Simulation summary

1. HFeO2 in Pmn21, +6.75% shear strain between [100] and [001]: LDA avg. NN distance r$_{NN}$ 1.363 Å, shortest bond length from Fe to its first coordination sphere 1.874 Å, longest Fe bond length in the first coordination shell 1.918 Å
2. Bi2TeSe in P3m1: PBE+D3(BJ) C44 34.24 GPa
3. Y$_2$GaN$_3$ (yttrium gallium nitride) in I4/mmm, tetragonal: WC θ$_D$^el 584.6 K
4. ordered Cd$_{0.5}$Zn$_{0.5}$Te in Pmn2$_1$, orthorhombic: HSE06@PBE computed minimum direct energy gap 1.613 eV
5. O$_5$S$_3$W$_4$, two-dimensional crystal: PBEsol computed band-gap energy 1.44 eV
6. Al$_5$GaP$_6$ (aluminum gallium phosphide) in P31m, trigonal: r2SCAN+D3(BJ)-ATM mean atomic volume 20.3 Å^3/atom
7. C$_2$Ge$_2$HfSi$_3$ in P3m1, trigonal: PBE unit-cell parameter a 3.134 Å, lattice constant c 14.15 Å, mass density 5.961 g cm⁻³, avg. NN distance r$_{NN}$ 2.149 Å, shortest bond length from Ge to its first coordination sphere 2.429 Å, longest Ge bond length in the first coordination shell 2.707 Å
8. CdK$_2$O$_6$Se$_2$ in R$\bar{3}$m, rhombohedral, (0001) plane strained biaxially by -0.5%: PBE mean atomic volume 17.0 Å^3/atom; vs experiment: unstrained CdK2O6Se2 (R-3m): volume = 16.14 Å³/atom (298 K, diffraction)
9. Hf$_2$Ta$_2$TiSe$_{10}$ (hafnium tantalum titanium selenide) in P3m1, trigonal: PBE+D3(BJ) mean atomic volume 22.1 Å^3/atom
10. BiTiO3 in R3m: r²SCAN mass density 7.971 g cm⁻³, avg. NN distance r$_{NN}$ 2.036 Å, unit-cell parameter a 5.618 Å, lattice constant c 6.971 Å, mean bond length between the Ti site and its 6 nearest neighbours 2.001 Å
11. anhydrous calcium sulfate in F$\bar{4}$3m, cubic, -0.5% uniaxial strain parallel to [001]: HSE06@PBE computed band-gap energy 6.68 eV
12. Sn$_5$Ge$_7$ (tin germanide) in P3, trigonal, sheared by +1.2% between the [0001] and [11$\bar{2}$0] axes: PW91 density of states N(E) averaged over approximately E$_F$ ± 0.4 eV 0.104 states/eV per atom
13. CN$_8$Si$_5$ in I$\bar{4}$, tetragonal: GFN1-xTB (tight binding) computed minimum direct energy gap 3.191 eV
14. Ni$_2$OSe in P4/mmm, tetragonal, pressurized to 5 GPa: PBE density of states N(E) averaged over approximately E$_F$ ± 0.2 eV 0.809 states/eV per atom, ⟨v$_F$⟩ 4.455 10⁵ m/s, spin polarization around the Fermi energy -17.13 %, maximum atom-resolved spin moment 0.843 μB
15. PdNiSn2 in P21/m: PBE first-shell ⟨d⟩ at the Sn site 2.767 Å
16. lead scandium tantalum oxide in Amm2, orthorhombic: PBEsol mass density 8.989 g cm⁻³, avg. NN distance r$_{NN}$ 2.040 Å, unit-cell parameter a 8.086 Å, cell length b 5.762 Å, lattice constant c 5.839 Å, mean bond length between the Ta site and its 4 nearest neighbours 1.926 Å